First-principles data

crystal & space group & case & functional & remark & result & observed \\
\hline
BaEu$_{2}$NiO$_{5}$ & Immm & lanthanum at the barium position, substituted fraction x = 1/4 & r2SCAN meta-GGA & - & density of states within about 0.4 eV of the Fermi level 0.471 states/eV per atom; spin polarisation near the Fermi level 99.47 %; largest spin moment on one atom 6.094 μB & - \\
TiTaZnC & R3m & (11$\bar{2}$0) surface, 6.1-Å-thick slab & DFT (PBEsol) & - & work function 3.29 eV & - \\
Rb2LiAlF6 & P-3m1 & (11-20) surface, 5.9 Å film & HSE06 hybrid DFT & - & calculated smallest direct gap 7.443 eV & - \\
HfMnAu$_{4}$ & P4/mmm & (110) surface, 9.8-Å-thick slab & HSE06 hybrid DFT & - & net moment 0.71 μB per atom & - \\
RbKCaH$_{4}$ & I4mm & (100) surface, 4.4-Å-thick slab & DFT-LDA & - & electron affinity 1.07 eV & - \\
MgZrTiO$_{5}$ & Cmc2$_{1}$ & antimony at the titanium position, substituted fraction x = 1/6 & r2SCAN meta-GGA & - & lattice constant a 3.838 Å; lattice constant b 10.11 Å; lattice constant c 10.39 Å; mean distance from the doped site to its 6 nearest neighbours 2.118 Å; change in volume per atom 1.796 % & - \\
Cu$_{3}$AsS$_{4}$ & I$\bar{4}$2m & lead at the arsenic position, substituted fraction x = 1/4 & DFT (PBEsol) & - & density of states within about 0.4 eV of the Fermi level 0.360 states/eV per atom & - \\
LaCu$_{3}$ & P6$_{3}$/mmc & - & DFT (PBEsol) & - & volume 18.1 Å³ per atom & - \\
Pt5S2Se6Te2 & Cm & neutral Pt vacancy (next to 2 S, 3 Se and 1 Te), 30-atom cell & GFN1-xTB (tight binding) & - & density of states within about 0.4 eV of the Fermi level 0.414 states/eV per atom & - \\
PdNiCu & I4mm & (110) surface, 7.5-Å-thick slab & vdW-DF-cx & - & work function 4.83 eV & - \\
Nb3Rh & Pm-3n & Cu substituting for Rh, 1 in 8 & MS0 & doubtful: it includes the strain energy of another functional's geometry & substitution energy 1.60 eV & - \\
Rb$_{2}$MgHF$_{3}$ & Immm & (100) surface, 8.1-Å-thick slab & SevenNet-0 (machine-learned potential) & - & surface energy 0.31 J/m² & - \\
BaBF5 & Pmn21 & Ge substituting for B, 1 in 4 & HSE06 hybrid DFT & doubtful & largest spin moment on one atom 0.198 μB & - \\
Mg$_{2}$Si & Fm$\bar{3}$m & - & HSE12s & - & calculated band gap 0.49 eV & band gap 0.77 eV (cubic) \\
Ca$_{3}$MgAg$_{2}$ & P4/mmm & - & GAM & - & density of states within about 0.2 eV of the Fermi level 0.789 states/eV per atom & - \\
MgCu$_{6}$Al & P$\bar{6}$m2 & neutral magnesium on the copper site (site 1 of 2), supercell size: 24 atoms, reference: pure elements & MACE-MPA-0 (machine-learned potential) & - & defect formation energy 0.41 eV & - \\
Ti$_{4}$Co$_{2}$Al$_{5}$ & P2/m & - & DFT (PBEsol) & - & calculated band gap 0.00 eV & - \\
LaAu$_{2}$GaSi & P4/nmm & (100) surface, 6.5-Å-thick slab & HISS & doubtful: it includes the strain energy of another functional's geometry & surface energy 1.26 J/m² & - \\
Ca2CdAs2 & Cmc21 & (100) surface, 8.6 Å film & HSE06 hybrid DFT & - & calculated band gap 1.07 eV & bulk Ca2CdAs2 (Cmc21): band gap 1.0 eV (UV/vis absorption) \\
Sr2AuBi & - & (110) film, about 8 Å thick, with As for the outermost Bi & HSE06 hybrid DFT & - & calculated smallest direct gap 0.627 eV & - \\
Mg$_{2}$HfO$_{4}$ & C2/m & - & r2SCAN meta-GGA & - & calculated smallest direct gap 4.422 eV & - \\
Ag2Cu3Al2 & C2/m & (001) surface, 20.8 Å film & r2SCAN meta-GGA & - & work function 4.17 eV & - \\
YTlGeBr$_{6}$ & P312 & neutral bromine vacancy, supercell size: 27 atoms, reference: pure elements & r2SCAN meta-GGA & - & defect formation energy 3.20 eV & - \\
L10 AuCu & P4/mmm & - & DFT (PBEsol) & - & density of states within about 0.4 eV of the Fermi level 0.294 states/eV per atom; shear modulus (Hill average) 38.66 GPa; Young's modulus (Hill average) 107.9 GPa; elastic constant C11 211.8 GPa; elastic constant C12 149.4 GPa; elastic constant C13 163.0 GPa & AuCu (fcc, Fm-3m): Young's modulus 102.97 GPa (polycrystal) \\
ZrCl$_{2}$Br$_{2}$ & P2/c & - & HSE06+D3(BJ) & - & calculated band gap 4.10 eV & - \\
reidite (ZrSiO$_{4}$) & - & iridium at the zirconium position, substituted fraction x = 1/8 & r2SCAN meta-GGA & doubtful: the cells may differ in a second way, such as a distortion that only some of them made, so their differences needn't come from the stated change & mean distance from the doped site to its 8 nearest neighbours 2.247 Å & - \\
Cd$_{2}$Zn$_{4}$SeTe$_{5}$ & P1 & antimony at the zinc position (site 1 of 4), substituted fraction x = 1/8 & r2SCAN meta-GGA & - & substitution energy 2.54 eV & - \\
Ti$_{4}$VCrN$_{6}$ & C2/m & neutral titanium vacancy (site 2 of 2), periodic cell with 24 atoms & DFT-LDA & doubtful & density of states within about 0.4 eV of the Fermi level 0.466 states/eV per atom; spin polarisation near the Fermi level 5.04 %; net spin moment of the cell 2.511 μB; largest spin moment on one atom 2.032 μB & - \\
VTe$_{4}$ & P4/mcc & (100) surface, 19.1-Å-thick slab & DFT-LDA & doubtful: it includes the strain energy of another functional's geometry & surface energy 0.21 J/m² & - \\
ZrSe$_{2}$ & R$\bar{3}$m & atomically thin sheet, 3 ML & TASK & - & ionization potential 6.06 eV & ZrSe2 (P-3m1): ionisation energy 6.12 eV (single crystal, (001) face, photoemission) \\
Sc$_{2}$AgCd & Pmma & - & r2SCAN meta-GGA & - & lattice constant a 4.930 Å; lattice constant b 3.446 Å; lattice constant c 9.847 Å; density 6.159 g/cm³; mean distance to the nearest neighbour 2.955 Å; mean distance from Cd to its 14 nearest neighbours 3.225 Å & - \\
MgRuGa & - & (110) film, about 14 Å thick, with Al for the outermost Ga & r2SCAN meta-GGA & - & density of states within about 0.2 eV of the Fermi level 0.466 states/eV per atom & - \\